As measured, Ca3PbO (Pm-3m) at ambient pressure has a volume of 22.77 Å³/atom (diffraction). Calculations on antiperovskite Ca3PbO (at 2 GPa) with PET-OMAD-S (machine-learned potential) yield a volume of 21.4 Å³ per atom. Calculations on Mn2CoNi (No. 123) with DFT (r2SCAN) yield a density of states within about 0.2 eV of the Fermi level of 0.527 states/eV per atom, a mean Fermi velocity of 2.816 10⁵ m/s and a largest spin moment on one atom of 3.476 μB. With rev-vdW-DF2, we obtain for ScB2N3 (No. 38) a hole mass (harmonic mean over directions) of 0.894 m_e. With PBE+U, we obtain for K2FeGaF7 (No. 74) a net magnetic moment of 0.00 μB per atom. Experiment gives MgO (Fm-3m) a band gap of 7.77 eV (rocksalt, 300 K). Calculations on B1 MgO with HSE03 yield a computed smallest direct gap of 5.887 eV. Experiment gives GeTe (R3m) an optical gap of 0.5 eV. With hybrid DFT (HSE06), we obtain for rock-salt GeTe (remark: doubtful: the step to a band edge, which was taken from another method's bands, may not hold here) a computed band gap of 0.31 eV. In experiments on LiNbO3 (R3c), the volume is 10.62 Å³/atom (293 K, diffraction). With vdW-DF-cx, we obtain for LiNbO3 (R3c) a volume of 10.7 Å³ per atom. With DFT-PBE, we obtain for Pb4SnSeTe4 (No. 44) (+2.4% uniaxial deformation along [001]) a computed smallest direct gap of 0.483 eV. Calculations on Zr2WTaSi4 (No. 6) with SevenNet-0 (machine-learned potential) (remark: without LO-TO splitting) yield a highest zone-center phonon frequency of 394 cm⁻¹. Calculations on B6N5As (No. 8) with HSE06@PBE yield a computed smallest direct gap of 2.192 eV. Calculations on La3CoNi2 (No. 62) with DFT-PBE yield a net magnetic moment of 0.00 μB per atom. With DFT-PBE, we obtain for Nb2AlC MAX phase (P63/mmc) (-3% biaxial strain in the (11-20) plane) a strain normal to the (11-20) plane of 2.354 %. With DFT-PBE, we obtain for Sn3C3Si2 (No. 156) a density of states at the Fermi level of 0.192 states/eV per atom. Calculations on AlCu2InO4 (No. 164) (biaxially strained by -1.6% in the (0001) plane) with PBE+D3(BJ) (remark: without LO-TO splitting) yield a highest zone-center phonon frequency of 748 cm⁻¹. With DFT-PBEsol, we obtain for BaFe2P2I2 (No. 71) (+0.5% uniaxial deformation along [100]) a longest distance from P to its first shell of neighbours of 2.091 Å and a mean transverse strain of -0.216 %. Calculations on GaSc3O6 (R3) (+2% biaxial strain in the (0001) plane, other dimensions held) with hybrid DFT (HSE06) yield a computed band gap of 5.86 eV. With PBE0, we obtain for tetragonal CsPb2Cl5 a computed smallest direct gap of 5.700 eV. Calculations on CrTiHfN3 (No. 107) (applied [110]–[001] shear of +4.5%) with DFT (r2SCAN) yield a density of states within about 0.2 eV of the Fermi level of 0.359 states/eV per atom, a spin polarisation near the Fermi level of 1.29 % and a largest spin moment on one atom of 2.733 μB. With DFT-PBEsol, we obtain for Sn2STe (C2/m) (on the lattice of Ge2STe) a computed band gap of 0.00 eV. Calculations on ordered Hf0.5Zr0.5O2 (No. 119) with GW (G0W0 from PBE) yield a computed smallest direct gap of 6.147 eV. Calculations on Pb2BiNbO6 (No. 25) with MACE-MPA-0 (machine-learned potential) yield a lowest optical phonon at the zone centre (negative if imaginary) of -118.7 cm⁻¹. Calculations on ScIn3C3 (No. 187) with DFT (r2SCAN) yield a lattice constant a of 3.804 Å, a lattice constant c of 9.988 Å, a density of 5.646 g/cm³ and a mean distance to the nearest neighbour of 2.167 Å. With mBJ, we obtain for RbCuMnS2 (No. 119) (under biaxial strain of -4.5% in the (001) plane, other dimensions fixed) a largest spin moment on one atom of 4.230 μB. In experiments on CoPd3 (alloy, Fm-3m), the ordered moment is 2 μB (for Co, neutron diffuse scattering). With DFT-PBEsol, we obtain for CoPd3 (No. 194) a density of states within about 0.2 eV of the Fermi level of 1.394 states/eV per atom, a spin polarisation near the Fermi level of -73.82 % and a largest spin moment on one atom of 2.071 μB.